Computed values

## BeCd2S3 (Cmc21)
r2SCAN results
static relative permittivity: 9.0

## Mg2SnGeAs4 (I-4)
PBEsol results
remark: doubtful
static relative permittivity: 14.6

## LuSb2O4Cl (P4/mmm), +2.4% (100) biaxial strain, out-of-plane dimension fixed
r2SCAN results
remark: doubtful: two programs disagree under PBEsol
static relative permittivity: 64.6

## CsGaS2 (R-3m)
r2SCAN results
static relative permittivity: 18.3

## tetragonal barium tungsten oxide, at 6 gigapascals
PBEsol results
static relative permittivity: 9.4
lab value: BaWO4 (I41/a) at ambient pressure: static permittivity = 8.2 (ceramic, microwave)

## BaY2O4 (barium yttrium oxide) (Fd-3m)
r²SCAN+D3(BJ)-ATM results
static relative permittivity: 14.5

## K2NaOI (P4/mmm)
PBEsol results
remark: doubtful
static relative permittivity: 8.9

## MgCdZn2TeSe3 (Cm), +2.25% shear strain between [010] and [001]
r2SCAN results
static relative permittivity: 9.3

## MgCdO2 (I-42d), at 12 gigapascals
PBEsol results
static relative permittivity: 11.6

## RaSe2 (C2/c), in the RaS2 lattice
r2SCAN results
remark: doubtful
static relative permittivity: 10.5

## PbZrO3 (lead(II) zirconate) (P21/m), at 16 gigapascals
PBEsol results
static relative permittivity: 23.8
lab value: PbZrO3 (Pbam) at ambient pressure: static permittivity = 110 (ceramic, 293 K, at 1 MHz)

## Al3InP3As (Pmm2)
r2SCAN results
static relative permittivity: 10.4

## ZnHfN2 (R-3m)
PBEsol results
static relative permittivity: 68.9

## SrS3 (P-421m)
PBEsol results
static relative permittivity: 14.2

## Ga2AlBP4 (Amm2), uniaxial strain ε = -1.5% along [010]
PBEsol results
remark: doubtful
static relative permittivity: 12.1

## MgCdZn2Te4 (I-42m)
r2SCAN results
static relative permittivity: 9.8

## Ag6N2O6SeS (R3)
PBEsol results
remark: doubtful
static relative permittivity: 8.9

## Zn3STe2 (Cc)
r2SCAN results
static relative permittivity: 10.3

## CsSiS3 (P-1)
PBEsol results
static relative permittivity: 8.5

## CsBiS2 (R-3m)
PBEsol results
static relative permittivity: 36.4

## K2ZnCdSTe2 (Cm)
r2SCAN results
static relative permittivity: 11.1

## TiSi2C3 (P3m1)
PBEsol results
remark: doubtful
static relative permittivity: 17.9

## GaAl5P5As (Cm)
r2SCAN results
static relative permittivity: 10.0

## SrIn2O4 (Pnma), -0.8% biaxial strain in the (001) plane
r2SCAN results
static relative permittivity: 12.8
lab value: unstrained SrIn2O4 (Pnma): static permittivity = 12.3 (polycrystal, 96.5% dense, microwave dielectric measurement)